| Crystal | Space group | System | Method | Remark | Result | experimental value |
|---|---|---|---|---|---|---|
| Ni3CoSi4 | Pmc2_1, no. 26 | (001) plane strained biaxially by -4.5% | PBEsol | - | volume 11.2 Å³ per atom | - |
| Sn3Ge3Se5Te | P3m1 | - | r2SCAN | - | calculated band gap 0.30 eV | - |
| Sn2InAuNi8 | P3m1, no. 156 | under 4 GPa pressure | r2SCAN+SOC | - | volume 13.1 Å³ per atom | - |
| Ba2AsBr | R-3m, no. 166 | - | PBEsol | - | mean electron mass 0.43 electron masses | - |
| Fe3Al2Si | P-3m1 | - | r2SCAN | - | calculated band gap 0.00 eV | - |
| Ag2V3TiZr6 | Cmcm, no. 63 | - | r2SCAN | not the ground state; doubtful | volume 19.8 Å³ per atom | - |
| C8H4Cl2N2 | C2/c, no. 15 | under 4 GPa pressure | r2SCAN+D3(BJ)-ATM | - | volume 10.0 Å³ per atom | C8H4Cl2N2 (C2/c) at ambient pressure: volume = 12.25 Å³/atom (120 K, diffraction) |
| MgYAsO | P4/nmm, no. 129 | - | LDA | - | hole mass (harmonic mean over directions) 0.458 m_e | - |
| ZrGe2O6 | P-31m | - | MACE-MPA-0 (machine-learned potential) | - | energy of formation -2.35 eV per atom | - |
| SnIn2CdAs3P | Cm, no. 8 | Cm site ordering, fraction of unlike pairs = 67% | r2SCAN | - | lattice constant a 8.598 Å; lattice constant b 8.589 Å; lattice constant c 7.371 Å; density 5.370 g/cm³; mean distance to the nearest neighbour 2.580 Å | - |
| Ta4NbC5 | I4/m | - | r2SCAN+SOC | doubtful: it includes the strain energy of another functional's geometry | energy of formation -0.73 eV per atom | - |
| Al3CuLiNiZr3 | P-62c, no. 190 | under 3 GPa pressure | r2SCAN | - | change in volume -2.428 % | - |
| PdCo2Si2 | P4/mbm, no. 127 | - | LDA | - | density of states within about 0.2 eV of the Fermi level 0.538 states/eV per atom | - |
| chalcopyrite zinc germanium arsenide | - | uniaxial ε_[100] = +2.4%, ε⊥ = 0 | PBEsol | - | energy relative to the unstrained cell 3.978 meV/atom; uniaxial stress, positive in tension 2.376 GPa | - |
| In5Ag | P4/mmm, no. 123 | - | r2SCAN | - | volume 24.4 Å³ per atom | - |
| Mn3Ru7 | P3m1, no. 156 | - | r2SCAN | - | calculated band gap 0.00 eV | - |
| BiCuBaS3 | P2_1/m, no. 11 | uniaxially strained by +0.75% along [010] | MACE-MPA-0 (machine-learned potential) | - | volume 26.1 Å³ per atom | - |
| lead orthosilicate | Pnma, no. 62 | under 5 GPa pressure | DD-RSH-CAM | - | calculated band gap 4.84 eV | - |
| CaBaO2 | P4/mmm, no. 123 | - | HSE06 | - | elastic constant C33 159.3 GPa; elastic constant C44 49.64 GPa; Poisson's ratio (Hill average) 0.265; longitudinal speed of sound in a polycrystal 5.642 km/s; transverse speed of sound in a polycrystal 3.191 km/s; elastic Debye temperature 403.6 K | - |
| TiO | P-62m | -0.75% biaxial strain in the (0001) plane | LDA | doubtful: the average over energy may be far from the value at the Fermi level itself, and can even change the other way | density of states within about 0.2 eV of the Fermi level 0.177 states/eV per atom | - |
| nickel germanate | Fd-3m, no. 227 | under 5 GPa pressure | r2SCAN | - | largest spin moment on one atom 1.653 μB; median energy of the optical transitions 8.034 eV | Ni2GeO4 (spinel, Fd-3m) at ambient pressure: ordered moment = 2.2 μB (for Ni, neutron diffraction) |
| Al3Ni2Ir3Ti2 | P4mm, no. 99 | - | r2SCAN | - | density of states within about 0.2 eV of the Fermi level 0.630 states/eV per atom | - |
| CsCl-type GaRu | - | (001) plane strained biaxially by -1.5% | PET-OMAD-S (machine-learned potential) | without LO-TO splitting | top optical phonon 233 cm⁻¹ | - |
| AlMo3Nb3V | R3, no. 146 | - | MACE-MPA-0 (machine-learned potential) | - | energy of formation -0.12 eV per atom | - |